DFT results

DFT (PBEsol) run on hcp Ru (P63/mmc), +1.5% uniaxial strain along [11-20] (remark: without LO-TO splitting) finished: maximum zone-center phonon frequency (no LO-TO splitting) = 265 1/cm
DFT (PBEsol) run on 2H delafossite AgAlO2 (remark: without LO-TO splitting) finished: maximum zone-center phonon frequency (no LO-TO splitting) = 782 1/cm [experimental value: AgAlO2 (3-layer polytype, R-3m): highest zone-centre phonon 711 cm⁻¹ (powder, Raman)]
DFT-LDA run on HgHf2Ti (#123) (remark: without LO-TO splitting) finished: maximum zone-center phonon frequency (no LO-TO splitting) = 257 1/cm
DFT (PBEsol) run on AgCuIn2Te4 (#82), 2 GPa (remark: without LO-TO splitting) finished: maximum zone-center phonon frequency (no LO-TO splitting) = 188 1/cm
HISS run on CsZn4BiAs2 (P4/mmm), +2% uniaxial strain along [001], other dimensions held (remark: without LO-TO splitting) finished: maximum zone-center phonon frequency (no LO-TO splitting) = 223 1/cm
SevenNet-l3i5 (machine-learned potential) run on Cs3CuF6 (#2), 2 GPa (remark: doubtful; without LO-TO splitting) finished: maximum zone-center phonon frequency (no LO-TO splitting) = 473 1/cm
HSE06 hybrid DFT run on Li2Tl2STe3 (#5), +1% biaxial strain in (001), no Poisson relaxation (remark: without LO-TO splitting) finished: maximum zone-center phonon frequency (no LO-TO splitting) = 348 1/cm
DFT (PBEsol) run on Sc2RuCo3 (#166) (remark: without LO-TO splitting) finished: maximum zone-center phonon frequency (no LO-TO splitting) = 325 1/cm
DFT (PBEsol) run on SrMnGe (#129) (remark: doubtful: the run may have ended in a false, metastable or unconverged electronic or spin state; without LO-TO splitting) finished: maximum zone-center phonon frequency (no LO-TO splitting) = 280 1/cm
MACE-MPA-0 (machine-learned potential) run on BaOsRuO6 (#149) (remark: without LO-TO splitting) finished: maximum zone-center phonon frequency (no LO-TO splitting) = 594 1/cm
PET-MAD-S 1.6 (machine-learned potential) run on ZrAl2Si (#63) (remark: without LO-TO splitting) finished: maximum zone-center phonon frequency (no LO-TO splitting) = 376 1/cm
r2SCAN meta-GGA run on Na2NiZnO4 (#10) (remark: without LO-TO splitting) finished: maximum zone-center phonon frequency (no LO-TO splitting) = 562 1/cm
DFT (PBEsol) run on SrO3 (#41), +4.5% [100]/[010] shear strain (remark: without LO-TO splitting) finished: maximum zone-center phonon frequency (no LO-TO splitting) = 917 1/cm
PET-OMat-S (machine-learned potential) run on Li3ScBi2 (P-3m1), on the lattice of Li3TbBi2 (remark: without LO-TO splitting) finished: maximum zone-center phonon frequency (no LO-TO splitting) = 343 1/cm
PET-OMAD-S (machine-learned potential) run on Ga3BN2P2 (#115) (remark: without LO-TO splitting) finished: maximum zone-center phonon frequency (no LO-TO splitting) = 703 1/cm
r2SCAN meta-GGA run on HgZn3Te4 (R3m) (remark: without LO-TO splitting) finished: maximum zone-center phonon frequency (no LO-TO splitting) = 191 1/cm
DFT (PBEsol) run on Ca2AuBi (#225), -0.75% (001) biaxial strain (remark: without LO-TO splitting) finished: maximum zone-center phonon frequency (no LO-TO splitting) = 179 1/cm
MACE-MPA-0 (machine-learned potential) run on Ru2CuNi (#25) (remark: without LO-TO splitting) finished: maximum zone-center phonon frequency (no LO-TO splitting) = 214 1/cm
r2SCAN meta-GGA run on Ag2CuAsTe4 (#82), +2% biaxial strain in (110), no Poisson relaxation (remark: without LO-TO splitting) finished: maximum zone-center phonon frequency (no LO-TO splitting) = 185 1/cm
r2SCAN meta-GGA run on ZnCd3SSe2Te (#8), +3% [010] uniaxial strain, lateral dimensions fixed (remark: without LO-TO splitting) finished: maximum zone-center phonon frequency (no LO-TO splitting) = 256 1/cm
DFT (PBEsol) run on TiRhAs (F-43m) (remark: without LO-TO splitting) finished: maximum zone-center phonon frequency (no LO-TO splitting) = 257 1/cm
HSE06 hybrid DFT run on PbAu2ZnGa (#156) (remark: without LO-TO splitting) finished: maximum zone-center phonon frequency (no LO-TO splitting) = 154 1/cm
PET-OMat-S (machine-learned potential) run on SrCdCu2As2 (#164) (remark: without LO-TO splitting) finished: maximum zone-center phonon frequency (no LO-TO splitting) = 186 1/cm
Stillinger-Weber (force field) run on CdZn4Se4Te (Imm2), at 1.5 GPa (remark: without LO-TO splitting) finished: maximum zone-center phonon frequency (no LO-TO splitting) = 335 1/cm
DFT (PBEsol) run on CoSn2 (#140), +2.4% [100] uniaxial strain, lateral dimensions fixed (remark: without LO-TO splitting) finished: maximum zone-center phonon frequency (no LO-TO splitting) = 220 1/cm
DFT (PBEsol) run on Zn2Mg2SeTe3 (#160), uniaxial strain ε = +2% along [11-20] (remark: without LO-TO splitting) finished: maximum zone-center phonon frequency (no LO-TO splitting) = 286 1/cm
HSE06 hybrid DFT run on La3Al2 (Immm), on the lattice of La3In2 (remark: without LO-TO splitting) finished: maximum zone-center phonon frequency (no LO-TO splitting) = 256 1/cm
HSE06 hybrid DFT run on Ca2InSn (P4/mmm) (remark: without LO-TO splitting) finished: maximum zone-center phonon frequency (no LO-TO splitting) = 212 1/cm
PET-OMat-S (machine-learned potential) run on InGa2Al2As5 (R3m) (remark: without LO-TO splitting) finished: maximum zone-center phonon frequency (no LO-TO splitting) = 357 1/cm
r2SCAN meta-GGA run on Ba2LaFeO6 (Fm-3m) (remark: not the ground state; without LO-TO splitting) finished: maximum zone-center phonon frequency (no LO-TO splitting) = 711 1/cm
PET-MAD-S 1.6 (machine-learned potential) run on VRuBi (#216) (remark: without LO-TO splitting) finished: maximum zone-center phonon frequency (no LO-TO splitting) = 219 1/cm
DFT (PBEsol) run on In3AlN3As (#6) (remark: without LO-TO splitting) finished: maximum zone-center phonon frequency (no LO-TO splitting) = 635 1/cm